crystal & symmetry & system & observed & functional & remark & result \\
\hline
monoclinic Ir$_3$O$_6$Rb & C2/m, #12 & - & - & PET-OMat-S (machine-learned potential) & - & volume 17.1 Å^3/atom \\
tetragonal O$_4$Te$_3$U$_4$ & I4/mmm, #139 & uniaxial ε_[001] = +4.5%, ε$_⊥$ = 0 & - & PBEsol & - & largest local spin magnetic moment μ$_{spin}$ 1.900 μ_B; energy relative to the unstrained structure 7.379 meV/atom; uniaxial tensile stress (negative in compression) 1.869 GPa \\
Cu2ZnSiS2Te2 & C2 & - & - & WC & doubtful: it includes the strain energy of another functional's geometry & E$_f$ -0.32 eV/atom \\
rhombohedral Mg$_4$PdPt$_2$ & R$\bar{3}$m, #166 & - & - & MACE-MPA-0 (machine-learned potential) & - & volume 17.9 Å^3/atom \\
pyrite IrO$_2$ & - & - & - & PBEsol & - & density of states N(E) averaged over approximately E$_F$ ± 0.4 eV 0.615 states/eV per atom \\
hexagonal NaNbSe$_2$ & P$\bar{6}$m2, #187 & - & NaNbSe2 (P63/mmc): volume = 20.10 Å³/atom (diffraction) & HSE06 & - & volume 20.3 Å^3/atom \\
monoclinic Ge$_2$Pb$_2$Si & Cm, #8 & uniaxial strain ∥ [100]: -1% & - & r2SCAN & - & energy relative to the unstrained structure 0.844 meV/atom; uniaxial tensile stress (negative in compression) -0.796 GPa \\
Ba3ScMn2O9 & P-3m1 & - & - & HSE06 & not the ground state & calculated bandgap energy 0.00 eV \\
ZrNi2Sb2 & I4/mmm & - & - & LDA & - & E$_f$ -0.29 eV/atom \\
cubic In$_7$Te & Fm$\bar{3}$m, #225 & uniaxial strain ∥ [111]: +0.8% & - & PET-OMat-S (machine-learned potential) & - & energy relative to the unstrained structure 0.166 meV/atom; uniaxial tensile stress (negative in compression) 0.232 GPa \\
Sn4Hg3PbSe2Te6 & Pm & - & - & r2SCAN & - & density of states N(E) averaged over approximately E$_F$ ± 0.4 eV 0.291 states/eV per atom \\
trigonal Al$_5$As$_5$InSb & P3m1, #156 & under an applied pressure of 1 GPa & - & r2SCAN & - & median of the optical transition energies 4.559 eV \\